Task: estimate the SevenNet-l3i5 (machine-learned potential) result for tetragonal CuPb₂TeO₆ (space group I4/m).
Answer: V/N 13.2 A^3/atom

Task: estimate the r2SCAN result for NiPS$_3$ (space group C2/m, no. 12).
Answer: net spin moment 0.00 μB per atom

Experiment gives MgO (magnesia, Fm-3m) a band gap of 7.8 eV.
Task: estimate the LDA result for MgO (space group P4/nmm, no. 129).
Answer: computed direct band gap 1.687 eV

Task: estimate the PBEsol result for HfTi2Nb2N5 (space group R-3m) (-2.4% uniaxial strain along [11-20]).
Answer: mean density of states in a window of roughly ±0.2 eV centred on E$_F$ 0.356 states/eV per atom, total energy per atom referenced to zero strain 8.157 meV/atom and tension-positive uniaxial stress -10.41 GPa

Q: What does PBEsol give for tetragonal Ba₂FeMoO₆ (barium iron molybdenum oxide) (space group P4/mmm) (P4/mmm order with 33% unlike pairs)?
A: The volumetric mass density is 6.692 g/cm^3 and the average nearest-neighbor distance ⟨d$_{NN}$⟩ is 2.109 Å.

Q: What does HSE06@PBE give for InAl$_2$GaSe$_6$ (space group Cm, no. 8)?
A: The computed band-gap energy is 1.08 eV.

Q: What does PBE+U give for SrLuFe$_4$O$_7$ (space group Cc, no. 9)?
A: The a is 6.233 Å, the cell length b is 10.95 Å, the unit cell dimension c is 10.44 Å and the ∠(a, c) of the conventional cell is 90.40 °.

Task: estimate the PBEsol result for K$_4$ZnSb$_2$ (space group C222$_1$, no. 20).
Answer: computed band-gap energy 1.02 eV

Q: What does PBEsol give for KBiHf$_2$O$_6$ (space group Amm2, no. 38) (pressure: 15 GPa) (remark: doubtful)?
A: The electron band mass is 0.53 mₑ.

Q: What does PBEsol give for Ga$_2$AsSb (space group Pmm2, no. 25)?
A: The enthalpy of formation is -0.19 eV/atom.

Task: estimate the PBEsol result for Cu2S (space group P43212) (+1% uniaxial strain along [110], other dimensions held).
Answer: lowest zone-centre optic mode frequency (negative when imaginary) 53.68 cm^-1

Task: estimate the Stillinger-Weber (force field) result for an isolated sheet of MoSSe (uniaxial Δa/a$_0$ = +3.6% at fixed transverse dimensions, with a the shortest lattice vector) (remark: without LO-TO splitting).
Answer: highest Γ-point phonon frequency 489 cm^-1

Q: What does PBEsol give for W$_2$MoSi$_6$ (space group C2/m, no. 12) ((010) biaxial strain, ε = -1%)?
A: The V/N is 13.1 A^3/atom.

In the lab, CaZrO3 (Pm-3m) shows a volume of 12.99 Å³/atom (diffraction).
Q: What does PBEsol give for cubic CaZrO$_3$?
A: The V/N is 13.8 A^3/atom.

Q: What does PBE give for ScIn$_2$GaN$_4$ (space group Cmmm, no. 65)?
A: The distance from indium to the furthest atom in its first coordination sphere is 2.303 Å.

Q: What does RPBE give for AlGaN$_2$ (space group R3m, no. 160)?
A: The V/N is 11.4 A^3/atom.

Task: estimate the MS2 result for Ga$_2$CS (space group R3m, no. 160).
Answer: lowest zone-centre optic mode frequency (negative when imaginary) 99.21 cm^-1

Q: What does HSE06@PBE give for InGaTe$_2$ (space group P$\bar{6}$m2, no. 187)?
A: The computed direct band gap is 0.858 eV.

Task: estimate the PBE result for anatase TiO$_2$.
Answer: lowest zone-centre optic mode frequency (negative when imaginary) 106.8 cm^-1

Task: estimate the TPSS result for Ti$_3$MoAl$_8$ (space group Amm2, no. 38) (uniaxial [100] strain of +1.5%).
Answer: mean density of states in a window of roughly ±0.4 eV centred on E$_F$ 0.554 states/eV per atom

Experimentally, unstrained PbTiO3 (P4mm) has a density of 7.72 g/cm³ (ceramic). Experimentally, unstrained PbTiO3 (tetragonal perovskite, P4mm) has a = 3.9, c = 4.142 Å (298 K, X-ray powder diffraction).
Q: What does PBEsol give for tetragonal perovskite PbTiO$_3$ ((001) biaxial strain, ε = +0.8%)?
A: The a is 3.906 Å, the unit cell dimension c is 4.109 Å, the volumetric mass density is 8.029 g/cm^3, the average nearest-neighbor distance ⟨d$_{NN}$⟩ is 2.008 Å, the shortest Pb–X distance (X in the first shell) is 2.521 Å and the distance from lead to the furthest atom in its first coordination sphere is 2.795 Å.

Q: What does PBEsol give for CdHgZnS$_3$ (space group Imm2, no. 44)?
A: The lowest zone-centre optic mode frequency (negative when imaginary) is 30.36 cm^-1.

Q: What does PBEsol give for NaBiTi$_2$O$_6$ (space group P4/mmm, no. 123)?
A: The enthalpy of formation is -2.49 eV/atom.

Task: estimate the HSE06@PBE result for Ba2BiSbO6 (space group Fm-3m).
Answer: computed band-gap energy 2.62 eV